Simulation summary

Task: estimate the PBEsol result for CdZn3Te4 (space group P-4m2, tetragonal) (remark: doubtful).
Answer: mean electronic dielectric constant ε∞ 9.104 and direction-averaged n(0) 3.017

Task: estimate the PBEsol result for Pb6SSe5 (space group C2/m, monoclinic).
Answer: min. optical phonon freq. at Γ (imag. as negative) 38.58 cm⁻¹, average κL at room temperature 1.550 W/(m·K) and direction-averaged lattice contribution to the thermal conductivity at room temperature with every element isotopically pure 1.554 W/(m·K)

Q: What does r2SCAN give for MgLa2ZrO6 (space group R3, rhombohedral) (remark: doubtful)?
A: The atomic volume is 13.2 Å3/atom.

Q: What does r2SCAN give for Li4H2O2BrCl (space group Pm, monoclinic)?
A: The min. optical phonon freq. at Γ (imag. as negative) is 63.65 cm⁻¹, the mean electronic dielectric constant ε∞ is 2.779 and the direction-averaged n(0) is 1.667.

Task: estimate the MACE-MPA-0 (machine-learned potential) result for ScGa2AlN4 (space group P2/m, monoclinic).
Answer: ΔEf -0.77 eV per atom

Q: What does rev-vdW-DF2 give for YRhIn2 (space group Cmcm, orthorhombic)?
A: The atomic volume is 21.8 Å3/atom.

Task: estimate the GAM result for ZnSnSb2 (space group I-42d, tetragonal) ((110) biaxial strain, ε = +0.75%).
Answer: atomic volume 35.0 Å3/atom

Q: What does rVV10 give for TeO2 (space group Pmc21, orthorhombic)?
A: The atomic volume is 15.8 Å3/atom.
Experiment gives TeO2 (P41212) a volume of 14.66 Å³/atom (diffraction).

Q: What does r2SCAN give for Y4O (space group Pm-3m, cubic)?
A: The atomic volume is 24.5 Å3/atom.

Q: What does RS-DDH give for SrLi2GeS2Se2 (space group C2) (-1% biaxial strain in the (001) plane)?
A: The computed lowest direct bandgap is 3.011 eV.

Task: estimate the PBEsol+SOC result for Ni3Sn (space group Pm-3m, cubic) (at the lattice parameters of Ni3Ga).
Answer: total magnetic moment per atom 0.00 μ_B/atom

Task: estimate the r2SCAN result for SrMgAl3 (space group I-4m2).
Answer: density of states within about 0.2 eV of the Fermi energy 0.254 states/eV per atom